First-principles data

| crystal | symmetry | case | functional | remark | result | expt. |
|---|---|---|---|---|---|---|
| CdSnO3 (cadmium metastannate) | C2/m | under biaxial strain of +1% in the (001) plane | LDA | - | longest O–X distance (X = first-shell neighbor) 2.212 Å; strain perpendicular to the (001) plane -1.339 % | - |
| ScCu2InO4 | P-3m1 | - | PBEsol | - | electron effective mass 0.47 m₀ | - |
| Ag6GaSb | Pmm2 | - | PBE+D3(BJ) | - | density of states within about 0.2 eV of the Fermi energy 0.277 states/eV per atom | - |
| SnSSe | Cm | -0.8% biaxial strain in the (001) plane | PBE+D3(BJ) | - | lattice parameter a 12.90 Å; b 7.446 Å; c 5.968 Å; crystal density 5.326 g/cm3; average nearest-neighbor distance 2.630 Å; min. S–1NN distance 2.590 Å | - |
| SnO2 | P3221 | - | PBE | - | C33 43.49 GPa; C44 7.77 GPa; Poisson's ratio ν_H in the Hill approximation 0.325; v_L (polycrystal) 2.356 km/s; transverse sound velocity v_t of the polycrystalline aggregate 1.200 km/s; Debye temperature Θ_D from the average sound velocity 152.0 K | SnO2 (P42/mnm): Poisson's ratio = 0.29 (298 K), Debye temperature = 570 K; SnO2 (rutile, P42/mnm): longitudinal speed of sound = 7.062 km/s (298 K, Hill average from single-crystal constants, ultrasonic pulse), transverse speed of sound = 3.75 km/s (polycrystal) |
| HfZrTi2Ge4Si4 | C222 | +1.5% uniaxial strain along [010] | WC | - | density of states within about 0.4 eV of the Fermi energy 0.376 states/eV per atom | - |
| chalcopyrite BeSiN2 | I-42d | +0.8% uniaxial strain along [001] | PBEsol | without LO-TO splitting | maximum zone-center phonon frequency (no LO-TO splitting) 881 cm^-1 | - |
| Ba2TiPbO6 | P4/mmm | - | LDA | - | calculated electronic band gap 0.16 eV | - |
| SrCaTi2O6 | Fm-3m | - | PBEsol | - | Poisson's ratio ν_H in the Hill approximation 0.248; v_L (polycrystal) 8.644 km/s; transverse sound velocity v_t of the polycrystalline aggregate 5.006 km/s; Debye temperature Θ_D from the average sound velocity 730.1 K | - |
| Co3NiSi8 | Cmmm | +2% uniaxial strain along [100] | PBE | - | lattice parameter a 7.755 Å; b 10.62 Å; c 3.788 Å; crystal density 4.899 g/cm3; average nearest-neighbor distance 2.320 Å; min. Co–1NN distance 2.316 Å | - |
| W2MoGeSi5 | Cm | under biaxial strain of +0.75% in the (001) plane | PBE | - | strain energy 2.280 meV per atom; mean in-plane stress (negative in compression) 3.576 GPa | - |
| PbSnBr2I2 | R3m | - | rev-vdW-DF2 | - | lattice parameter a 4.451 Å; c 39.94 Å; crystal density 5.377 g/cm3; average nearest-neighbor distance 3.103 Å | - |
| TiSnSe4 | - | two-dimensional crystal | PW91 | - | E_vac − E_F 5.88 eV | - |
| Al4P2AsSb | P-42m | - | PBEsol | - | hole effective mass (harmonic mean over directions) 0.253 m₀; G_H 38.64 GPa; isotropic Young's modulus in the Voigt–Reuss–Hill (VRH) scheme 98.49 GPa; C11 108.3 GPa; C12 55.35 GPa | - |
| IrCu2 | P-3m1 | (0001) plane strained biaxially by -4.5%, remaining dimensions unchanged | PBE | without LO-TO splitting | maximum zone-center phonon frequency (no LO-TO splitting) 273 cm^-1 | - |
| Fe4CoGeC2 | I4/mcm | - | PBE | - | cell volume per atom 9.7 A^3/atom | - |
| Zr2HfSnTe8 | - | two-dimensional crystal, strained -1.6% along both in-plane axes | LDA | doubtful | density of states within about 0.2 eV of the Fermi energy 0.321 states/eV per atom | - |
| PdCo2IrGe2 | P-6m2 | - | PBE | - | density of states within about 0.2 eV of the Fermi energy 0.854 states/eV per atom; spin polarization near the Fermi level -37.94 %; maximum local spin moment 1.193 Bohr magnetons | - |
| Ge2SiN4 | P21/m | - | PBE | - | calculated lowest direct bandgap 3.208 eV | - |
| In2GaP2Sb | P3m1 | - | PBEsol | - | E_f -0.11 eV atom⁻¹ | - |
| InGa3Al2As6 | P3m1 | under biaxial strain of +0.5% in the (11-20) plane | PBEsol | - | strain energy 0.464 meV per atom; mean in-plane stress (negative in compression) 0.699 GPa | - |
| PbHgS2 | I4/mcm | - | r²SCAN | - | lattice parameter a 7.265 Å; c 6.987 Å; crystal density 8.499 g/cm3; average nearest-neighbor distance 2.749 Å | - |
| Sn2SSe3 | P-3m1 | uniaxial [1-100] strain of +2% | MACE-MPA-0+D3(BJ) (machine-learned potential) | - | cell volume per atom 25.1 A^3/atom | - |
| Zn2AsBr | P3m1 | - | PET-MAD-S 1.6 (machine-learned potential) | - | cell volume per atom 25.7 A^3/atom | - |
| Y3TlZnP4 | P-43m | uniaxially strained by +1.6% along [111], zero transverse strain | SevenNet-0 (machine-learned potential) | - | strain energy 1.201 meV per atom; uniaxial tensile stress (negative in compression) 0.809 GPa | - |
| CsSnBr2I | Amm2 | uniaxial [001] strain of +1% | PBE+D3(BJ) | - | calculated lowest direct bandgap 0.331 eV | unstrained CsSnBr2I (alloy, Pm-3m): band gap = 1.65 eV (optical absorption onset) |
| MoTiC2 | P-3m1 | - | PBE | - | E_f -0.25 eV atom⁻¹ | - |
| HfZrC2 | P4/mmm | - | PBEsol | - | E_f -0.98 eV atom⁻¹ | - |
| CsHSO4 | P21/c | -0.8% uniaxial strain along [100] | LDA | - | electron effective mass 0.51 m₀ | - |
| CoPdNi2 | I4/mmm | - | SevenNet-0 (machine-learned potential) | - | C44 94.26 GPa; Poisson's ratio ν_H in the Hill approximation 0.374 | - |
| Mo3SnS8 | P-6m2 | - | r2SCAN+rVV10 | - | lattice parameter a 3.279 Å; c 24.63 Å; crystal density 4.802 g/cm3; average nearest-neighbor distance 2.450 Å | - |
| Ge5Si2C3 | R3m | [0001]–[11-20] shear strain: +3.6% | PBE+D3(BJ) | - | density of states within about 0.2 eV of the Fermi energy 0.172 states/eV per atom | - |